Task: estimate the MACE-MPA-0 (machine-learned potential) result for MnPtO4 (I41md).
Answer: cell volume per atom 10.9 Å3/atom

Experimentally, TiIr3 (Pm-3m) at ambient pressure has a volume of 14.21 Å³/atom (diffraction).
Task: estimate the CHGNet 0.3.0 (machine-learned potential) result for L12 TiIr3 (Pm-3m) (at 20 GPa).
Answer: cell volume per atom 13.8 Å3/atom

In experiments on ZnTe (P63mc), the volume is 27.59 Å³/atom (diffraction).
Q: What does r²SCAN+D3(BJ) give for wurtzite ZnTe?
A: The cell volume per atom is 28.1 Å3/atom.

Q: What does hybrid DFT (HSE06) give for TaVC (P31m)?
A: The cell volume per atom is 12.2 Å3/atom.

Task: estimate the hybrid DFT (HSE06) result for Ca₆HfSe₂S₆ (Fm3̄m).
Answer: cell volume per atom 25.1 Å3/atom

Q: What does WC give for Ca₂CuGa (Fm3̄m)?
A: The cell volume per atom is 22.5 Å3/atom.

Measurements on PtTe (P63/mmc) find a volume of 19.93 Å³/atom (diffraction).
Q: What does DFT (r2SCAN) give for PtTe (R3m)?
A: The cell volume per atom is 22.6 Å3/atom.

Q: What does MS-PBEl give for Cs2MnI5Br (I4mm)?
A: The cell volume per atom is 47.5 Å3/atom.

Task: estimate the optB86b-vdW result for ZnLa₂N₂ (I4/mmm).
Answer: cell volume per atom 17.9 Å3/atom

In the lab, Se (P21/c) shows a volume of 30.13 Å³/atom (diffraction).
Q: What does optB88-vdW give for Se (Cmcm)?
A: The cell volume per atom is 30.5 Å3/atom.

Task: estimate the DFT (r2SCAN) result for La₄P₃Sb (Cmmm).
Answer: cell volume per atom 29.7 Å3/atom

Q: What does DFT (r2SCAN) give for BaPtGaSn2 (I4mm)?
A: The cell volume per atom is 25.2 Å3/atom.